Simulation summary

With optB88-vdW, we obtain for gamma-titanium aluminide a formation energy per atom of -0.4 eV per atom. When it is measured, the formation enthalpy is -72.7 kJ/mol, or -0.377 eV per atom.

Calculations on titanium dibromide (No. 164) with GGA-PBEsol (remark: it relaxed far from the starting structure) yield a formation energy per atom of -1.1 eV per atom. When it is measured, the formation enthalpy is -96.9 kcal/mol (298 K).

With HSE06+D3, we obtain for Hf3Si2 (No. 127) a formation energy per atom of -1.0 eV per atom.

Calculations on chalcopyrite magnesium silicon phosphide (No. 122) with B3LYP yield a lattice parameter a of 5.731 Å and a c-axis lattice parameter of 10.404 Å. Experiment gives it a = 5.721 Å.

With MS2, we obtain for TlAgTe2 (I-4m2) a formation energy per atom of 0.0 eV per atom. In the lab, it shows a formation enthalpy of -71.51 kJ/mol (298 K, EMF).

With HSEsol, we obtain for Bi12GeO20 (No. 197) a calculated minimum direct band gap of 3.94 eV.

With PBE0, we obtain for PbVO2(SeO3)F (Pbca) a calculated band-gap energy of 5.0 eV. In experiments on PbVO2(SeO3)F (orthorhombic), the band gap is 2.69 eV.

With rVV10, we obtain for titanite-type CaSi2O5 (No. 15) a lattice parameter a of 6.417 Å, a length of lattice vector b of 8.497 Å, a c-axis lattice parameter of 6.616 Å and a crystallographic angle β of 113.23 degrees. Measurements on it find a = 6.342 Å (single crystal, single-crystal X-ray diffraction at room pressure, on the paper's own axes).

Calculations on B1 silver fluoride with MS2 (remark: the same as without the splitting, since it is a metal in MS2) yield a highest Γ-point phonon frequency including LO-TO splitting of 187 cm⁻¹. As measured, it has a zone-centre LO phonon of 9.6 THz (NaCl structure).

With revPBE, we obtain for bismuth zinc oxyborate (No. 32) a bulk modulus B_0 of 76 GPa.

Calculations on rutile SnO2 (P42/mnm) with vdW-DF3-opt2 yield a longitudinal sound speed c_l of 6.66 km s⁻¹, a S-wave velocity V_S of 3.57 km s⁻¹ and a Debye temperature θ_D of 500 K. In experiments on SnO2 (P42/mnm), the longitudinal speed of sound is 7.14 km/s (rutile, polycrystal), the transverse speed of sound is 3.4 km/s (cassiterite) and the Debye temperature is 555 K (single crystal, from elastic constants, from ultrasonic elastic constants).

With CAM-B3LYP, we obtain for Tm2CdS4 thiospinel (with r2SCAN cell and atomic positions) (remark: 4f levels left out) a calculated minimum direct band gap of 4.86 eV. Measurements on Tm2CdS4 (Fd-3m) find an optical gap of 2.4 eV (spinel, approximate, optical absorption).

With CAM-B3LYP, we obtain for CsLu7Se11 (No. 64) (r2SCAN+rVV10 optimized structure) a calculated minimum direct band gap of 5.04 eV.

Calculations on zinc-blende aluminum antimonide with r²SCAN+rVV10 yield a bulk modulus B_0 of 57 GPa. In the lab, AlSb (F-43m) shows a bulk modulus of 58.1 GPa.

Calculations on Na2In2SiS6 (Cc) with rev-vdW-DF2 yield a lattice parameter a of 12.071 Å, a length of lattice vector b of 7.796 Å, a c-axis lattice parameter of 12.282 Å and a crystallographic angle β of 108.58 degrees.

With rev-vdW-DF2, we obtain for Li2ZnGe (No. 216) a formation energy per atom of -0.3 eV per atom.